First-principles data

| Crystal | Symmetry | System | Method | Remark | Result | measured |
|---|---|---|---|---|---|---|
| Au5Co4In | P4/mmm | - | r²SCAN | doubtful: it relaxed to a cell whose proportions differ from the given one's by over 8% | enthalpy of formation 0.19 eV atom⁻¹ | - |
| NiTi | P31m | - | OFR2 | - | density of electronic states g(E) within roughly 0.4 eV on either side of the Fermi level 1.001 states/eV per atom; near-E_F spin polarization 18.66 %; maximum local spin moment 0.333 Bohr magnetons | - |
| Ca2LaNbO6 | P21/c | - | TASK | - | harmonic mean of the directional hole effective masses 2.965 m0 | - |
| BOs6Si2 | P-62m | in the Fe6BSi2 lattice | HSE | - | density of electronic states g(E) within roughly 0.2 eV on either side of the Fermi level 0.489 states/eV per atom | - |
| F4KLa | P4/mmm | - | PET-MAD-S 1.6 (machine-learned potential) | - | average volume per atom 17.1 Å^3/atom | - |
| Al2Ga4InSb7 | R3m | biaxially strained by -1.5% in the (0001) plane | PET-OMAD-S (machine-learned potential) | - | average volume per atom 28.9 Å^3/atom | - |
| Mg2Sc6O | Fm-3m | - | HSE | - | B_0 65 GPa | - |
| C30H32N2O2 | P-1 | under 3 GPa | HSE06+D3(BJ) | doubtful: the cell isn't fully relaxed; without LO-TO splitting | ω_max(Γ) 3245 cm-1 | - |
| BiSSn | C2/m | under 3 GPa | vdW-DF-cx | - | computed energy gap 0.00 eV | - |
| C6H18Cr2N12 | R-3 | - | vdW-DF-C09 | - | net magnetic moment μ 0.16 Bohr magnetons per atom | - |
| FeCu8 | I4/mmm | - | OFR2 | doubtful: it includes the strain energy of another functional's geometry | enthalpy of formation 0.09 eV atom⁻¹ | - |
| C2Hf3In2Zr | P-3m1 | ordered P-3m1 structure with 17% unlike-atom pairs | BEEF-vdW | doubtful: it includes the strain energy of another functional's geometry | enthalpy of formation -0.72 eV atom⁻¹ | - |
| MgSnO2 | I4mm | - | rev-vdW-DF2 | - | average volume per atom 17.2 Å^3/atom | - |
| O12Sc6W | R-3 | biaxially strained by -1.2% in the (0001) plane | HSE | - | average volume per atom 11.2 Å^3/atom | unstrained O12Sc6W (R-3): volume 11.64 Å³/atom (diffraction) |
| PtNi2CuCo4 | P4mm | - | MACE-MPA-0 (machine-learned potential) | - | average volume per atom 11.8 Å^3/atom | - |
| ZrIrSi | P-62m | - | HISS | - | computed energy gap 0.00 eV | ZrIrSi (Pnma): band gap 0 eV (a metal, no gap) |
| CNiO5 | P1 | parallel magnetic moments | LDA+U | - | average volume per atom 10.4 Å^3/atom | - |
| MnNiO7V2 | C2 | - | TASK | not the ground state | net magnetic moment μ 0.64 Bohr magnetons per atom | - |
| Al4As4PSb | Imm2 | under 8 GPa | r2SCAN+rVV10 | - | density of electronic states g(E) within roughly 0.2 eV on either side of the Fermi level 0.287 states/eV per atom | - |
| D03 Cu3Sn | - | under 8 GPa | GGA-PBEsol | - | computed energy gap 0.00 eV | Cu3Sn (Cmcm) at ambient pressure: band gap 0 eV (metallic, no gap) |
| CaO8Rb2Se2 | R-3m | in the Rb2PbSe2O8 lattice | SevenNet-l3i5 (machine-learned potential) | - | c44 10.38 GPa; VRH Poisson's ratio 0.297; polycrystalline longitudinal sound velocity 3.286 km s⁻¹; transverse elastic wave velocity in the polycrystal 1.765 km s⁻¹; Debye temperature (elastic) 226.5 K | - |
| IrMg2O6Zn | R3 | - | GGA-PBEsol | - | average volume per atom 10.5 Å^3/atom | - |
| Ba2Bi2O5 | P21/c | at 3 GPa | r2SCANh | - | computed min. direct gap 2.935 eV | - |
| Se3Sr4 | R-3m | - | BEEF-vdW | - | density of electronic states g(E) within roughly 0.2 eV on either side of the Fermi level 0.217 states/eV per atom | - |